DFT results

Crystal & Space group & Case & experiment & Theory & Remark & Result \\
\hline
YWN₃(001) slab & C2/c & 5.8-Å-thick slab & - & HSE & - & electron affinity 3.2 eV \\
FeCoPd2P2 & P-4m2 & Sb substituting for P, 1 in 8 & - & r2SCAN+SOC & - & density of states within about 0.4 eV of the Fermi level 0.581 states/eV per atom \\
HfAu₅(100) slab & Cmmm & 13.0-Å-thick slab & - & HSE & doubtful: it includes the strain energy of another functional's geometry & surface energy 1.1 J/m² \\
BaCrO4 & I41/amd & - & BaCrO4 (Pnma): bulk modulus = 53 GPa (high-pressure X-ray diffraction in methanol-ethanol) & GGA-PBEsol & - & bulk modulus 53 GPa \\
KOsOCl₄ & - & ultrathin sheet & - & rVV10 & - & work function 6.8 eV \\
SnSb₂Te₄ & R3̄m & point defect Ti_Sb, 1/8 substitution & - & r²SCAN & doubtful: it includes the strain energy of another functional's geometry & substitution energy -1.5 eV \\
MgRhSi2 & Cmcm & (010) surface, 8.9 Å film & - & v2-sregTM & - & density of states within about 0.2 eV of the Fermi level 0.331 states/eV per atom \\
ZrSSe & P6₃mc & point defect Te_S, 1/8 substitution & undoped ZrSSe (alloy, P-3m1): band gap = 1.32 eV (optical absorption) & HSE06+D3(BJ) & - & theoretical widest gap near the Fermi level 1.053 eV; theoretical gap between filled and empty levels 1.053 eV \\
Ru₂GeSn & P4/mmm & - & - & rVV10 & doubtful: it includes the strain energy of another functional's geometry & formation energy 0.0 eV per atom \\
SrGa₅(112̄0) slab & P6/mmm & 4.6-Å-thick slab & - & r2SCAN+SOC & - & work function 3.8 eV \\
Nb2AuC & R-3m & - & - & DFT-LDA & - & density of states within about 0.4 eV of the Fermi level 0.513 states/eV per atom \\
HfZrRu₂Co₈ & P4̄m2 & - & - & PET-OMat-S (machine-learned potential) & - & volume 13 Å³ per atom \\
PdPtNi₂Ge₂ & P2₁/m & - & - & GGA-PBEsol & - & theoretical band gap 0.0 eV \\
Hf₂ZrTiSe₈ & P2/m & ultrathin sheet, 2 ML & - & r²SCAN & - & theoretical band gap 0.4 eV \\
TiPd4Al3 & R-3m & (11-20) surface, 6.5 Å film & - & EAM (force field) & - & surface energy 1.3 J/m² \\
TaNbCu₃Al₃ & P4mm & point defect Au_Cu (next to 2 Al, 6 Cu, 2 Nb and 2 Ta), 1/12 substitution & - & DFT-LDA & doubtful: it includes the strain energy of another functional's geometry & substitution energy -0.2 eV \\
PtPd2Al & Fmmm & - & - & GGA-PBEsol & - & density of states within about 0.4 eV of the Fermi level 0.586 states/eV per atom \\
Mg₂Ni₃O₈ & C2/m & point defect Cl_O (next to 1 Mg and 2 Ni), 1/16 substitution & - & SCAN+rVV10 & doubtful: it includes the strain energy of another functional's geometry & substitution energy 1.3 eV \\
Zr₂GaN & P6₃/mmc & neutral point defect Gaᵢ, 32-site supercell, all Δμ = 0 relative to the elemental phases & - & r²SCAN & doubtful & formation energy -0.1 eV \\
BeZnS₂ & I4̄2d & neutral point defect Va_Be, 32-atom supercell & - & HSE & doubtful: a hybrid seldom loses a moment, so this one has probably kept a false state from its start & theoretical widest gap near the Fermi level 3.821 eV; theoretical gap between filled and empty levels 0.000 eV; net spin moment of the cell 0.000 μB; largest spin moment on one atom 0.000 μB \\
MgYAg₂ & P4/mmm & - & - & r2SCAN+SOC & - & volume 21 Å³ per atom \\
Ni2AuZn & Pmmn & (100) surface, 4.2 Å film & - & HSE & doubtful: it includes the strain energy of another functional's geometry & surface energy 1.4 J/m² \\
Mn₂Co₄Ga₂C(101) slab & I4/mmm & 4.2-Å-thick slab & - & PBEsol+SOC & - & density of states within about 0.2 eV of the Fermi level 1.083 states/eV per atom; largest spin moment on one atom 3.201 μB; largest orbital moment on one atom, in size 0.051 μB \\
Sr₂Ir₄InGe₃ & P4̄m2 & neutral point defect Va_Ir (site 1 of 3), 30-site supercell, all Δμ = 0 relative to the elemental phases & - & r²SCAN & - & formation energy 1.4 eV \\
HfPtPd2 & Cmcm & (001) surface, 6.9 Å film & - & r²SCAN & - & density of states within about 0.2 eV of the Fermi level 0.435 states/eV per atom \\
Sr₂AlTe₄ & P2₁/m & - & - & HSE & - & density of states within about 0.4 eV of the Fermi level 0.048 states/eV per atom \\
GaAl₃PAs₃ & Amm2 & point defect In_Al (next to 4 As), 1/18 substitution & - & r²SCAN & - & lattice constant a 3.988 Å; lattice constant b 7.979 Å; lattice constant c 11.28 Å; mean distance from the doped site to its 4 nearest neighbours 2.585 Å; change in volume per atom 0.908 % \\
BaSr3Pt4In8 & Cm & - & - & GGA-PBEsol & - & formation energy -0.7 eV per atom \\
YSc₂Ti₃Pt₃ & Amm2 & - & - & r²SCAN & - & theoretical band gap 0.0 eV \\
CaLaCo₄P₄ & P4/mmm & neutral point defect Bᵢ, 40-site supercell, all Δμ = 0 relative to the elemental phases & - & r²SCAN & - & formation energy 0.9 eV \\
orthorhombic perovskite NaFeF₃(100) slab & - & 8.5-Å-thick slab & - & HISS & doubtful: it includes the strain energy of another functional's geometry & surface energy 0.5 J/m² \\
PNO & P32 & C substituting for N, 16.7% C & - & r²SCAN & - & net spin moment of the cell 1 μB; largest spin moment on one atom 0.421 μB \\